[hybrid DFT (HSE06)] MoSSe (space group P-6m2): calculated band gap = 1.17 eV [expt.: MoSSe (P3m1): band gap 1.96 eV (film, 1 layer, 13 K, scanning tunnelling spectroscopy)]
[HSE06@PBE] strontium stannate (SrSnO3) (space group No. 74), -3% biaxial strain in the (001) plane: calculated band gap = 3.72 eV [expt.: unstrained SrSnO3 (Pnma): band gap 4.0 eV (approximate value)]
[DFT-PBEsol] Cd7Sn (space group P4/mmm), +1.5% shear strain between [001] and [100]: calculated band gap = 0.00 eV
[PBEsol+D3] SnSSe (space group No. 156), +1.6% biaxial strain in the (0001) plane, other dimensions held: calculated band gap = 0.42 eV [expt.: SnSSe (alloy, P-3m1): band gap 1.59 eV (nanostructure, diffuse reflectance)]
[PBE+D3(BJ)] VMoS3Se (space group No. 156), -1.2% biaxial strain in the (0001) plane: calculated band gap = 0.00 eV
[DFT-PBE] titanium tungsten niobium silicide TiW2NbSi4 (space group No. 25): calculated band gap = 0.00 eV
[DFT-PBE] silver copper oxide AgCuO4 (space group No. 38), at 2.5 GPa: calculated band gap = 0.00 eV
[hybrid DFT (HSE06)] matlockite (PbFCl) (space group P4/nmm), -2.25% biaxial strain in the (001) plane, other dimensions held: calculated band gap = 4.45 eV [expt.: unstrained PbFCl (P4/nmm): band gap 5.2 eV (single crystal, reflection spectroscopy)]